RbLaSe2 (R-3m): calculated and measured properties

Volume
- calculated, DFT (LDA): 31.82 Å³/atom
- calculated, sX-LDA: 32.48 Å³/atom
- calculated, r2SCAN+D3(BJ): 33.63 Å³/atom
- calculated, LAK: 35.08 Å³/atom
- calculated, r2SCAN+rVV10: 33.64 Å³/atom
- calculated, PET-OMAD-S (machine-learned potential): 33.17 Å³/atom
- calculated, DFT-PBEsol: 33 Å³/atom
- calculated, DFT-HSE06: 34.26 Å³/atom
- calculated, PET-OMat-S (machine-learned potential): 34.74 Å³/atom
- calculated, DFT-r2SCAN: 34.31 Å³/atom
- calculated, DFT-PBE: 34.73 Å³/atom
- calculated, vdW-DF: 36.25 Å³/atom
- calculated, SCAN: 34.07 Å³/atom
- calculated, MS2: 34.05 Å³/atom
- measured: 33.60 Å³/atom (153 K, diffraction)

Lattice constant c
- calculated, DFT-r2SCAN: 23.83 Å
- calculated, DFT-HSE06: 23.88 Å
- calculated, DFT-PBEsol: 23.52 Å
- measured: 23.71 Å (153 K, X-ray diffraction)

Lattice constant a
- calculated, DFT-HSE06: 4.455 Å
- calculated, DFT-r2SCAN: 4.466 Å
- calculated, DFT-PBEsol: 4.411 Å
- measured: 4.431 Å (153 K, diffraction)